Computed values

With DFT (r2SCAN), we obtain for Li substituting for Mg (14-fold site) in Mg8YZn4 [I4/mmm] (1 in 32) an a of 9.730 angstrom, a c-axis lattice parameter of 5.404 angstrom, a mean distance between the dopant and its 14 nearest neighbours of 3.133 angstrom and a volume change per atom of -0.308 %.

Calculations on Li substituting for Cu in γ-TiCu [P4/nmm] (1 in 16) with DFT (PBEsol) yield an a of 3.073 angstrom, a c-axis lattice parameter of 5.871 angstrom, a mean distance between the dopant and its 9 nearest neighbours of 2.595 angstrom and a volume change per atom of 0.322 %.

Calculations on V substituting for Zr in Y4ZrSi3 [P-31m] (1 in 4) with DFT (r2SCAN) yield an a of 8.301 angstrom, a c-axis lattice parameter of 6.172 angstrom, a mean distance between the dopant and its 8 nearest neighbours of 2.808 angstrom and a volume change per atom of -1.858 %.

Calculations on As on the Te site (AsTe) (site 1 of 2) in trigonal Cd3Hg3S4Te2 [P3m1, trigonal] (1-in-6 replacement) with DFT (r2SCAN) yield an a of 4.291 angstrom, a c-axis lattice parameter of 21.29 angstrom, a mean distance between the dopant and its 4 nearest neighbours of 2.567 angstrom and a volume change per atom of -1.478 %.

Calculations on Bi substituting for Si in La2InSi2 [P4/mbm] (1 in 12) with DFT (r2SCAN) yield an a of 7.639 angstrom, a c-axis lattice parameter of 4.487 angstrom, an average nearest-neighbor distance at the doped site of 2.678 angstrom and a volume change per atom of 2.527 %.

With DFT (r2SCAN), we obtain for Si on the As site (SiAs) in tetragonal tantalum arsenide [I4_1md, tetragonal] (1-in-18 replacement) an a of 3.441 angstrom, a c-axis lattice parameter of 11.70 angstrom, a mean distance between the dopant and its 6 nearest neighbours of 2.593 angstrom and a volume change per atom of -0.259 %.

With DFT (r2SCAN), we obtain for orthorhombic CaY2Te3 [Immm, orthorhombic] an a of 4.387 angstrom, a lattice parameter b of 6.216 angstrom, a c-axis lattice parameter of 13.23 angstrom, a crystallographic density Dx of 5.530 g/cc, a mean NN distance of 3.097 angstrom and a smallest interatomic separation of 3.085 angstrom.

Calculations on Sn on the Al site (SnAl) in manganese aluminum boride MAB phase (1-in-5 replacement) with DFT (PBEsol) yield an a of 2.866 angstrom, a lattice parameter b of 11.36 angstrom, a c-axis lattice parameter of 2.813 angstrom, a mean distance between the dopant and its 2 nearest neighbours of 2.428 angstrom and a volume change per atom of 3.712 %.

With DFT (r2SCAN), we obtain for orthorhombic VIr2Al8 [Immm, orthorhombic] an a of 3.963 angstrom, a lattice parameter b of 7.458 angstrom and a c-axis lattice parameter of 11.11 angstrom.

With DFT (PBEsol), we obtain for Ag on the Ni site (AgNi) in tetragonal Y2IrNi [P4/mmm, tetragonal] (1-in-8 replacement) an a of 4.788 angstrom, a c-axis lattice parameter of 3.362 angstrom, a mean distance between the dopant and its 8 nearest neighbours of 2.994 angstrom and a volume change per atom of 1.146 %.

Calculations on Au substituting for Cu (site 1 of 3) in Mg2YCu9 [R-3m] (3.7% Au) with DFT (r2SCAN) yield an a of 4.981 angstrom, a c-axis lattice parameter of 24.23 angstrom, a mean distance between the dopant and its 6 nearest neighbours of 2.550 angstrom and a volume change per atom of 1.478 %.

With DFT (r2SCAN), we obtain for Ag on the Mg site (AgMg) (site 2 of 3) in tetragonal Mg5RhCu4 [P4/mmm, tetragonal] (1-in-20 replacement) an a of 3.133 angstrom, a c-axis lattice parameter of 15.31 angstrom, a mean distance between the dopant and its 8 nearest neighbours of 2.681 angstrom and a volume change per atom of -0.459 %.

Calculations on vanadium on the Mo site in orthorhombic Ta3MoAsP3 [Amm2, orthorhombic] (16.7% V doping) with DFT (r2SCAN) yield an a of 3.296 angstrom, a lattice parameter b of 6.659 angstrom, a c-axis lattice parameter of 11.53 angstrom, a mean distance between the dopant and its 6 nearest neighbours of 2.484 angstrom and a volume change per atom of -0.236 %.

Calculations on trigonal AuCuInSn3 [P3m1, trigonal] with DFT (r2SCAN) yield an a of 4.417 angstrom and a c-axis lattice parameter of 16.61 angstrom.

With DFT (r2SCAN), we obtain for S on the O site (SO) (4-fold site) in rhombohedral BaCoSe2O8 [R-3, rhombohedral] (1-in-24 replacement) an a of 5.102 angstrom, a c-axis lattice parameter of 22.79 angstrom, an average nearest-neighbor distance at the doped site of 2.103 angstrom and a volume change per atom of 4.253 %.

With DFT (r2SCAN), we obtain for trigonal MgAgCl3 [P-31m, trigonal] an a of 6.606 angstrom and a c-axis lattice parameter of 6.086 angstrom.

Calculations on CsBa2Nb3O10 [P4/mmm] with DFT (r2SCAN) yield an a of 3.977 angstrom and a c-axis lattice parameter of 15.76 angstrom. When it is measured, a = 3.977 Å (neutron powder diffraction).

With hybrid DFT (HSE06), we obtain for Pb on the Zn site (PbZn) in orthorhombic copper zinc silicon selenide [Pmn2_1, orthorhombic] (1-in-4 replacement) an a of 8.032 angstrom, a lattice parameter b of 6.809 angstrom, a c-axis lattice parameter of 6.511 angstrom, a mean distance between the dopant and its 4 nearest neighbours of 2.902 angstrom and a volume change per atom of 3.383 %.

Calculations on Al substituting for Sn (site 1 of 2) in Sn2Ge9Si [P3m1] (1 in 8) with DFT (r2SCAN) yield an a of 4.087 angstrom, a c-axis lattice parameter of 20.12 angstrom, a mean distance between the dopant and its 4 nearest neighbours of 2.457 angstrom and a volume change per atom of -1.364 %.

With DFT (r2SCAN), we obtain for In on the Si site (InSi) in tetragonal Ba2Pt5Si [I4mm, tetragonal] (1-in-4 replacement) an a of 5.944 angstrom, a c-axis lattice parameter of 10.60 angstrom, a mean distance between the dopant and its 5 nearest neighbours of 2.720 angstrom and a volume change per atom of 2.845 %.

With DFT (r2SCAN), we obtain for P substituting for Te in Sr2OTe [P4/nmm] (1 in 8) an a of 4.773 angstrom, a c-axis lattice parameter of 9.466 angstrom, a mean distance between the dopant and its 14 nearest neighbours of 3.658 angstrom and a volume change per atom of -1.053 %.

Calculations on orthorhombic Sn4Ge3Si3 [Imm2, orthorhombic] with DFT (r2SCAN) yield an a of 4.197 angstrom, a lattice parameter b of 4.218 angstrom and a c-axis lattice parameter of 29.90 angstrom.

Calculations on Ga2SSeTe [Cm] with hybrid DFT (HSE06) yield an a of 12.83 angstrom, a lattice parameter b of 3.938 angstrom, a c-axis lattice parameter of 5.820 angstrom, a crystallographic density Dx of 4.662 g/cc, a mean NN distance of 2.387 angstrom and an interaxial angle β in the conventional cell of 113.7 °.

Calculations on Cd on the Ti site (CdTi) in rhombohedral barium titanate (1-in-7 replacement) with DFT (r2SCAN) yield an a of 5.744 angstrom, a c-axis lattice parameter of 7.056 angstrom, a mean distance between the dopant and its 3 nearest neighbours of 2.238 angstrom and a volume change per atom of 3.430 %.

With hybrid DFT (HSE06), we obtain for trigonal Ca3Al3Si2TaO14 [P321, trigonal] an a of 8.033 angstrom and a c-axis lattice parameter of 4.913 angstrom.

With hybrid DFT (HSE06), we obtain for monoclinic BaMgSiS4 [P2_1/m, monoclinic] an a of 6.093 angstrom, a lattice parameter b of 6.826 angstrom and a c-axis lattice parameter of 8.350 angstrom.

With DFT (r2SCAN), we obtain for Sc3GaAl2N6 [P-3m1] an a of 3.066 angstrom and a c-axis lattice parameter of 14.81 angstrom.

With r²SCAN+D3(BJ), we obtain for Bi on the S site (BiS) (site 3 of 4) in monoclinic HfZr2TaS8 [C2/m, monoclinic] (1-in-16 replacement) an a of 24.91 angstrom, a lattice parameter b of 3.563 angstrom, a c-axis lattice parameter of 6.193 angstrom, a mean distance between the dopant and its 3 nearest neighbours of 3.025 angstrom and a volume change per atom of 2.437 %.

Calculations on Pt on the Pd site (PtPd) in tetragonal RhPd2Cu9 [P4/mmm, tetragonal] (1-in-8 replacement) with DFT (r2SCAN) yield an a of 3.658 angstrom, a c-axis lattice parameter of 11.04 angstrom, a mean distance between the dopant and its 12 nearest neighbours of 2.598 angstrom and a volume change per atom of 0.083 %.

Calculations on Sb on the Te site (SbTe) in monoclinic Ga4TeSe3 [P2_1/m, monoclinic] (1-in-4 replacement) with r²SCAN+D3(BJ) yield an a of 6.694 angstrom, a lattice parameter b of 3.790 angstrom, a c-axis lattice parameter of 16.39 angstrom, a mean distance between the dopant and its 3 nearest neighbours of 2.637 angstrom and a volume change per atom of -0.781 %.

Calculations on Re on the Mn site (ReMn) in tetragonal NbMnRu2 [P4/mmm, tetragonal] (1-in-8 replacement) with DFT (PBEsol) yield an a of 4.188 angstrom, a c-axis lattice parameter of 3.259 angstrom, a mean distance between the dopant and its 8 nearest neighbours of 2.700 angstrom and a volume change per atom of 0.366 %.

With hybrid DFT (HSE06), we obtain for orthorhombic Cd4HgS4Te [Imm2, orthorhombic] an a of 4.277 angstrom, a lattice parameter b of 4.278 angstrom, a c-axis lattice parameter of 29.91 angstrom, a crystallographic density Dx of 5.499 g/cc, a mean NN distance of 2.588 angstrom and a smallest interatomic separation of 2.560 angstrom.